First-principles data

## YScInN3 in #156, (11-20)-oriented surface, 5.0 Å thick film
HSE06 results
calculated band gap: 1.1 eV

## SrZrO2 in #160, (11-20)-oriented surface, 5.5 Å thick film
LDA results
surface energy: 0.8 J/m2

## orthorhombic ZnGeN2 in Pna21, (100) surface, 8.2 Å film
revPBE+D3(BJ) results
electron affinity: 4.2 eV

## GaAl5Sb6 in #156, V_Sb× (site 4 of 6), 48-atom supercell, elemental reference states
PBEsol results
remark: doubtful: it includes the strain energy of another functional's geometry
formation energy: 2.5 eV

## Na6ZnSn2 in #12, (010)-oriented surface, 11.0 Å thick film
PBE results
mean distance to the nearest neighbour: 2.960 Å
distance between the film's outermost nuclei: 8.628 Å
shortest distance between two atoms: 2.600 Å

## NaCl-type cesium bromide, O_i×, 32-atom cell, Br-rich growth conditions
r2SCAN+D4 results
remark: doubtful: it includes the strain energy of another functional's geometry
formation energy: 1.2 eV

## La3ScGe4Si4 in #21
PBE results
remark: doubtful: the cell and its end members may not have kept one structure
energy of mixing from LaGeSi and ScGeSi in the I-4m2 structure: 26.71 meV/atom

## Ti4Ge2Ni3Si3 in #5
optB88-vdW results
density of states within about 0.4 eV of the Fermi level: 0.784 states/eV per atom

## ordered Cd0.5Zn0.5S in #160, (11-20)-oriented surface, 8.0 Å thick film
PBE+D3(BJ) results
electron affinity: 4.1 eV

## ordered AlP0.2As0.8 in #160, Ge_P, site fraction 1/4
MACE-MPA-0 (machine-learned potential) results
substitution energy: 1.7 eV

## Sc2O3 (scandia) in #12, (100)-oriented surface, 22.6 Å thick film
PW91 results
electron affinity: 2.8 eV

## WC-type niobium nitride, (11-20)-oriented surface, 10.3 Å thick film
revPBE results
density of states within about 0.2 eV of the Fermi level: 0.468 states/eV per atom

## Li3AuH4O4 in #8
rSCAN results
remark: doubtful: it includes the strain energy of another functional's geometry
formation energy: -1.3 eV/atom

## tetragonal diplatinum silicide, Zn_Si, site fraction 1/8
MACE-MPA-0 (machine-learned potential) results
remark: doubtful
substitution energy: 1.1 eV

## BaPtSb in #187
r2SCAN results
lattice constant a: 4.563 Å
lattice constant c: 4.964 Å
lab value: a = 4.535, c = 4.884 Å

## K4TiO4 in #2
HSE06 results
calculated band gap: 4.8 eV

## Sc4Al3N7 in #71, C_N (next to 6 Al), doped with 14.3% carbon
PBEsol results
remark: doubtful
net spin moment of the cell: 0.250 μB
largest spin moment on one atom: 0.079 μB

## LiC in Immm, (010) surface, 7.2 Å film
r2SCAN results
remark: doubtful: it includes the strain energy of another functional's geometry
surface energy: 1.0 J/m2

## HfSnO4 in #65, (100)-oriented surface, 13.6 Å thick film
PBEsol results
surface energy: 1.1 J/m2

## NaAg4Br5 in #12, (100)-oriented surface, 6.0 Å thick film
PBE results
ionization potential: 5.9 eV

## Fe6Co5Ni in Pmmm
PBEsol results
density of states within about 0.4 eV of the Fermi level: 0.890 states/eV per atom
spin polarisation near the Fermi level: -64.03 %
largest spin moment on one atom: 2.772 μB

## ScInY2O6 in R3, Zn substituting for Y (site 2 of 2), 12.5% Zn
PBEsol results
net spin moment of the cell: 1 μB
largest spin moment on one atom: 0.110 μB

## ordered Ba0.5Sr0.5SiN2 in #36
revPBE+D3(BJ) results
remark: doubtful: it includes the strain energy of another functional's geometry
formation energy: -1.3 eV/atom

## HfGeZrTiO8 in P2
MACE-MPA-0 (machine-learned potential) results
remark: doubtful: the cell and its end members may not have kept one structure
energy of mixing from Hf2ZrTiO8 and Ge2ZrTiO8 in the P2 structure: 6.691 meV/atom

## LiGe2N3 in #36, (110)-oriented surface, 14.3 Å thick film
r2SCAN results
ionization potential: 5.9 eV

## Hg2Sb2Te5 in P-3m1, neutral Te vacancy (next to 3 Sb), 36-atom cell
LDA results
density of states within about 0.4 eV of the Fermi level: 0.376 states/eV per atom

## MnFePdNi in #99, (110)-oriented surface, 7.6 Å thick film
optB88-vdW results
density of states within about 0.2 eV of the Fermi level: 0.718 states/eV per atom
spin polarisation near the Fermi level: -50.18 %
largest spin moment on one atom: 4.146 μB

## ordered W0.375Mo0.625N in #8, substitutional vanadium impurity at the W site (site 1 of 3), site fraction 1/6
PBE results
density of states within about 0.4 eV of the Fermi level: 0.428 states/eV per atom

## 1T-titanium diselenide, nanosheet, N = 2 layers
LDA results
work function: 5.5 eV

## Sc5InN6 in Cmmm, (010) surface, 20.5 Å film
PBE results
mean distance to the nearest neighbour: 2.227 Å
distance between the film's outermost nuclei: 18.44 Å
shortest distance between two atoms: 2.167 Å

## Hg2Zn4Se3Te3 in #156, Bi_Te (site 2 of 3), site fraction 1/9
PBE+D3 results
remark: doubtful: it includes the strain energy of another functional's geometry
substitution energy: 1.4 eV

## SnO2 in P3221
GLLB-SC results
calculated smallest direct gap: 4.276 eV
lab value: SnO2 (tetragonal, P42/mnm): band gap = 3.6 eV